Simulation summary

- La2TeO6 [P2_1]: r²SCAN calculated E_gap 3.7 eV; vs measured: La2TeO6 (P212121): band gap 4.3 eV (powder, diffuse reflectance)
- silver gold tantalum telluride (AgAu2TaTe4) [P-42c]: r2SCAN+rVV10 G 15 GPa, Young's modulus 38 GPa